Computed values

We ran DD-r²SCANH with spin-orbit coupling on MgZn2Se3 (space group Cc) and found that its theoretical band gap is 3.25 eV.

When Cu2ZnSiTe2S2 (space group C2) is calculated with TASK, the theoretical band gap is 1.66 eV.

When YOF (R-3m) is measured, the band gap is 7.2 eV (powder). When rhombohedral YOF (space group R-3m) is calculated with DD-RSH-CAM with spin-orbit coupling, the theoretical band gap is 8.53 eV.

We ran DFT-HSE06 on Ga4Sb3N (space group P-43m) and found that its theoretical band gap is 0.00 eV.

When Cs₈F₄₈H₈Hg₇Ni (space group Cm) is calculated with DFT-HSE06, the theoretical band gap is 1.76 eV.

We ran DFT-HSE06 on Fe₁₅NiP₆₄ (space group C2) and found that its theoretical band gap is 0.93 eV.

When Tl3HgBr5 (space group I4/mcm) is calculated with HSEsol, the theoretical band gap is 2.66 eV.

We ran DFT-r2SCAN on CdInZr₂ (space group P4/mmm) and found that its theoretical band gap is 0.00 eV.

When Al0.8Ga0.2Sb (alloy, F-43m) is measured, the band gap is 1.49 eV (300 K, cast ingot, p-type 8.6e17 to 2.8e18 cm-3, optical). We ran DD-RSH-CAM with spin-orbit coupling on Al₄GaSb₅ (space group Imm2) and found that its theoretical band gap is 1.43 eV.

We ran DFT-HSE06 on AcH₃ (actinium trihydride) (space group Fm-3m) and found that its theoretical band gap is 1.26 eV.

We ran DFT-HSE06 on In3BiTe (space group P3m1) and found that its theoretical band gap is 0.00 eV.

When AlAsTe (space group Pnma) is calculated with DFT-HSE06, the theoretical band gap is 1.12 eV.